First-principles data

crystal & symmetry & case & method & result & expt. \\
\hline
C$_2$Sn$_2$Ti$_3$ & P$\bar{3}$m1 & - & r²SCAN & crystallographic density D$_x$ 6.39 g/cm^3; cohesive energy (E$_{coh}$) 5.82 eV atom⁻¹; DOS at the Fermi level 0.20 per eV per atom & - \\
B$_4$ReTa$_4$W & P4/m & - & r²SCAN & net magnetization 0.00 μB per atom & - \\
RuGaAl & Fdd2 & - & HSE & calculated band gap 0.59 eV & - \\
Y10Rh3Pd27 & I4 & - & r²SCAN & heat of formation -0.82 eV atom⁻¹ & - \\
CuMo$_2$NbS$_6$ & Pnma & - & HSE & calculated minimum direct band gap 0.99 eV; calculated E$_{gap}$ with SO coupling 0.98 eV & - \\
AlSnTaO6 & P42nm & - & r²SCAN & bulk modulus K 230 GPa & - \\
rock-salt BaO & Fm-3m & - & r2SCAN, Reuss's bound at 300 K & Reuss bulk modulus K$_R$ at 300 K (r2SCAN) 71.5 GPa & bulk modulus = 66.2 GPa (halite, 298 K, isothermal, K' fixed at 5.7) \\
lanthanum niobate & I4$_1$/amd & - & r2SCAN+rVV10 & bulk modulus K 120 GPa & LaNbO4 (C2/c): bulk modulus = 111 GPa (high-pressure study to 3.3 GPa) \\
As$_2$C$_5$Zr$_6$ & R$\bar{3}$m & - & r²SCAN & heat of formation -0.89 eV atom⁻¹ & - \\
Co$_4$Ge$_2$HfSc$_2$Si$_2$ & Immm & - & r²SCAN & net magnetization 0.00 μB per atom & - \\
HfN$_2$Ti$_2$ & Immm & - & r²SCAN & net magnetization 0.00 μB per atom & - \\
germanium disulfide & P3$_2$21 & - & r2SCAN+rVV10 & volume 35.3 Å³ per atom & GeS2 (I-42d): volume = 22.88 Å³/atom (diffraction) \\
Be$_4$SeTe$_3$ & I$\bar{4}$2m & start: r²SCAN & G0W0@r2SCAN & minimum direct gap from r²SCAN-based G₀W₀ 3.37 eV; ΔE$_g$ (direct minus fundamental, G0W0 from r²SCAN) 0.00 eV & - \\
Cs2Mg2RhSb3O12 & P-4 & - & GGA-PBEsol & modulus of rigidity (G) 31 GPa; Young's modulus (Y) 81 GPa & - \\
LiGdGe30Te24Se8 & P1 & - & r2SCAN+rVV10 & bulk modulus K 38 GPa & - \\
HgZnF4 & I41/a & no spin & r²SCAN & crystallographic density D$_x$ 7.26 g/cm^3; cohesive energy (E$_{coh}$) 2.98 eV atom⁻¹ & - \\